Computed values

CAM-B3LYP gives rhombohedral Sb2Te3 (space group R-3m) (on the r2SCAN+rVV10 structure) a calculated band gap of 2.26 eV. As measured, Sb2Te3 (R-3m) has a band gap of 0.3 eV (rhombohedral). revPBE+D3 predicts that InBr (space group Cmcm) has a lattice constant a of 4.508 Å, a lattice constant b of 12.216 Å and a lattice constant c of 4.582 Å. In experiments on InBr (Cmcm), a = 4.46, b = 12.39, c = 4.73 Å (diffraction, on the paper's own axes). r2SCAN+D3 gives In2Ag2GeSe6 (space group No. 9) a formation energy of -0.46 eV per atom. optB86b-vdW gives Cs2MgSn3Se8 (space group P212121) a volume of 33.1 Å³ per atom. Experimentally, it has a volume of 33.29 Å³/atom (293 K, diffraction).